DFT results

Q: What does HSE06 give for Ba₂BrGaO₃ (#129)?
A: The calculated smallest direct gap is 3.523 eV and the hole mass (harmonic mean over directions) is 1.747 m_e.

Q: What does r2SCAN give for Bi₄CdMgSn₂ (#82)?
A: The volume is 38.0 Å³ per atom.

Task: estimate the PET-OMat-S (machine-learned potential) result for CaMoO₄ (#63).
Answer: volume 15.5 Å³ per atom
In the lab, CaMoO4 (I41/a) shows a volume of 12.99 Å³/atom (298 K, diffraction).

Task: estimate the PBEsol result for K3RbLi2Bi2 (Pm).
Answer: shear modulus (Hill average) 7.61 GPa, Young's modulus (Hill average) 19.26 GPa, highest zone-centre vibration of the computed cell 416.4 cm⁻¹, energy of mixing from Rb2LiBi and K2LiBi in the Cmcm structure 2.130 meV/atom, Poisson's ratio (Hill average) 0.265 and longitudinal speed of sound in a polycrystal 2.596 km/s

Task: estimate the HSE06 result for C₃MoTa₂W (#160) (remark: doubtful: it includes the strain energy of another functional's geometry).
Answer: formation energy -0.25 eV per atom

Q: What does r2SCAN give for GaAl2N2P (Cm) (remark: without LO-TO splitting)?
A: The highest zone-center phonon frequency is 688 cm⁻¹.

Task: estimate the MACE-MPA-0+D3(BJ) (machine-learned potential) result for Be2Hg4TeSe5 (Cm).
Answer: transverse speed of sound in a polycrystal 1.571 km/s and elastic Debye temperature 179.3 K

Q: What does PBEsol give for BaHf₂O₆Sr (#146) (sheared by +0.75% between the [0001] and [112̄0] axes)?
A: The energy relative to the unstrained cell is 0.114 meV/atom and the shear stress is 0.321 GPa.

Q: What does PET-OMAD-S (machine-learned potential) give for Zn2HgPI3 (Pm) (on the lattice of Zn2HgAsI3)?
A: The lowest optical phonon at the zone centre (negative if imaginary) is 27.63 cm⁻¹.

Task: estimate the PBEsol result for CrCuTe₄ (#10) ((100) in-plane biaxial strain of +3%).
Answer: volume 25.5 Å³ per atom

Task: estimate the B3LYP result for Mg3ZnSTe3 (R3m).
Answer: volume 30.5 Å³ per atom

Task: estimate the GFN1-xTB (tight binding) result for Ga5AlP4As2 (P3m1) (-2% uniaxial strain along [11-20]).
Answer: energy relative to the unstrained cell 2.070 meV/atom and uniaxial stress, positive in tension -1.455 GPa